Simulation summary

* vacancy-ordered double perovskite Cs2TeI6: vdW-DF2 a 12.140 Å; vs experimental value: a = 11.7 Å (K2PtCl6 type, X-ray powder diffraction)
* Tl2CeP2S7 in P21/c: OFR2 a 9.505 Å, unit cell dimension b 6.710 Å, c 20.272 Å, lattice parameter β 108.70 degrees
* rhombohedral CsGeCl3 in R3m, No. 160: r2SCAN+D3 a 7.613 Å, c 9.364 Å
* GdPt2 in Fd-3m: LAK a 7.781 Å; vs experimental value: a = 7.577 Å (C15 Cu2Mg type)
* alpha-BiTaO4: vdW-DF-cx a 5.658 Å, unit cell dimension b 11.750 Å, c 4.973 Å; vs experimental value: a = 5.638, b = 11.773, c = 4.961 Å (diffraction, on the paper's own axes)
* Co2TiGa in Fm-3m: r2SCAN0 a 5.891 Å; vs experimental value: a = 5.85 Å (Heusler)
* orthorhombic BaHo2CuO5 in Pnma, No. 62: r2SCAN+U a 12.109 Å, unit cell dimension b 5.638 Å, c 7.105 Å; vs experimental value: a = 12.182, b = 5.663, c = 7.134 Å (diffraction, on the paper's own axes)
* tetragonal Mo5Si3: r2SCAN+rVV10 a 9.624 Å, c 4.884 Å; vs experimental value: a = 9.648, c = 4.913 Å (W5Si3 type)